Computed values

At the PBE+U level, Mn$_4$Au$_3$AgO$_{12}$ (space group Im-3, no. 204) shows a formation energy of -1.24 eV per atom. At the PBEsol level, ordered In$_{0.4}$Ga$_{0.4}$Al$_{0.2}$As (space group R3m, no. 160) (under uniaxial strain of +0.5% in the [11-20] direction) shows a lattice constant c of 50.59 Å, a density of 5.125 g/cm³, a mean distance to the nearest neighbour of 2.487 Å, a shortest distance from As to its first shell of neighbours of 2.444 Å, a longest distance from As to its first shell of neighbours of 2.636 Å and a mean transverse strain of -0.135 %. According to PBE, ordered Hf$_{0.6}$Ti$_{0.4}$N (space group R-3m, no. 166) (under uniaxial strain of +2% in the [0001] direction) has a volume of 11.0 Å³ per atom. According to MACE-MPA-0 (machine-learned potential), Pd$_3$AgAuIn (space group P3m1, no. 156) (remark: without LO-TO splitting) has a highest zone-center phonon of 158 cm⁻¹. Experimentally, unstrained BaTiO3 (perovskite, P4mm) has a band gap of 3.22 eV. At the PBEsol0 level, rhombohedral barium titanate ((0001) in-plane biaxial strain of +4.5%, no out-of-plane cell relaxation) shows a calculated band gap of 4.84 eV. At the PBE+D3(BJ) level, a 2D sheet of ordered In$_{0.5}$Ga$_{0.5}$Se shows an ionization energy of 5.57 eV. At the r²SCAN level, PtPdTe$_4$ (space group P2$_1$/c, no. 14) (under uniaxial strain of -2.4% in the [001] direction) shows an energy relative to the unstrained cell of 3.659 meV/atom and a uniaxial stress, positive in tension of -2.131 GPa. At the LDA level, SbAgSn2Al2 (space group P-6m2) (at 3 GPa) (remark: doubtful) shows a density of states within about 0.2 eV of the Fermi level of 0.338 states/eV per atom. At the PBE level, SnSi5 (space group P31m) (remark: doubtful: the gap is so narrow that the bands may be inverted) shows a hole mass (harmonic mean over directions) of 0.207 m_e. Experiment gives NaReO4 (I41/a) a density of 5.39 g/cm³ and a = 5.36, c = 11.72 Å (scheelite type). According to PBEsol, NaReO4 (space group I41/a) has a density of 5.424 g/cm³, a mean distance to the nearest neighbour of 1.875 Å, a lattice constant a of 5.382 Å, a lattice constant c of 11.55 Å and a mean distance from the Na site to its 8 nearest neighbours of 2.562 Å. According to PBEsol, CdO$_2$Sr (space group P4/mmm, #123) has a volume of 15.6 Å³ per atom. At the PBE+D3(BJ) level, HfTeSe (space group P-3m1, no. 164) (shear strain of +1.5% between the [1-100] and [11-20] directions) shows a calculated band gap of 0.00 eV. Measurements on unstrained Te (P3121) find a volume of 34.00 Å³/atom (diffraction). According to PBE, Te (space group Pm-3m) (-2% biaxial strain in the (001) plane) has a volume of 31.8 Å³ per atom. According to PET-OMat-S (machine-learned potential), Cr$_3$MnSe$_4$ (space group P2/m, no. 10) (remark: not the ground state) has a volume of 19.3 Å³ per atom. According to LDA (VWN), ordered Ta$_{0.5}$Nb$_{0.5}$HfSi$_2$ (space group Pmmm, no. 47) has a density of states within about 0.2 eV of the Fermi level of 0.477 states/eV per atom. According to MACE-MPA-0 (machine-learned potential), Au$_7$Cu (space group C2/m, no. 12) (remark: without LO-TO splitting) has a highest zone-center phonon of 152 cm⁻¹. According to LDA, In2Ga3Al3N8 (space group Pm) (+0.5% biaxial strain in the (100) plane) has a hole mass (harmonic mean over directions) of 0.548 m_e. At the PBE level, Ba$_3$ZnP$_2$Se (space group P4/mmm, no. 123) shows a volume of 34.6 Å³ per atom. According to LDA, GeBiSbSe$_4$ (space group R3m, no. 160) (remark: doubtful: the gap is so narrow that the bands may be crossed or inverted) has a calculated band gap of 0.03 eV. At the PBE+U level, Ba3Co2Ge4O14 (space group C2) shows a largest spin moment on one atom of 3.040 μB. At the PBE level, PtPd$_3$Si$_4$ (space group Amm2, no. 38) (remark: doubtful: it includes the strain energy of another functional's geometry) shows a formation energy of -0.51 eV per atom. According to PBE, GeSi$_{11}$ (space group P3m1, no. 156) has a calculated smallest direct gap of 1.283 eV. According to PET-OMAD-S (machine-learned potential), ordered Ge$_{0.1}$Si$_{0.9}$ (space group R3m, no. 160) has a formation energy of 0.00 eV per atom. At the PBE level, Sn$_6$PbSi$_3$ (space group Cm, no. 8) (under uniaxial strain of -3% in the [100] direction) shows a density of states within about 0.2 eV of the Fermi level of 0.039 states/eV per atom. At the r²SCAN level, KCrS$_2$ (potassium chromium disulfide) (space group R-3m, no. 166) (non-spin-polarized) shows an energy relative to the ferromagnetic start of 2275 meV per Cr atom. At the PBE level, ordered Ga$_{0.5}$Al$_{0.5}$As (space group Pmn2$_1$, no. 31) shows a lowest optical phonon at the zone centre (negative if imaginary) of 72.70 cm⁻¹. Experiment gives ZnTe (F-43m) a volume of 28.08 Å³/atom (diffraction). According to bond-order (force field), ZnTe (zinc telluride) (space group P6$_3$mc, no. 186) has a volume of 27.4 Å³ per atom. At the PBE level, Mn2OsC2 (space group P4/mbm) shows a lattice constant a of 5.235 Å and a lattice constant c of 3.620 Å. As measured, HfTiO4 (orthorhombic alpha-PbO2 type, disordered, Pbcn) has a formation enthalpy of -2034 kJ/mol (powder, 298 K, oxide-melt solution calorimetry with tabulated oxide enthalpies). At the PBEsol level, ordered Hf$_{0.5}$Ti$_{0.5}$O$_2$ (space group Cm, no. 8) shows a formation energy of -3.27 eV per atom. At the PBEsol level, ThAu$_2$Al$_2$ (space group P4/nmm, no. 129) ((110) plane strained biaxially by -1.5%) shows a volume of 19.5 Å³ per atom. According to GFN1-xTB (tight binding), ordered AlAs$_{0.75}$Sb$_{0.25}$ (space group Pmm2, no. 25) ((100) plane strained biaxially by -2.4%) (remark: without LO-TO splitting) has a highest zone-center phonon of 380 cm⁻¹. At the PBE level, TaTi3O8 (space group Cmmm) shows a volume of 11.1 Å³ per atom.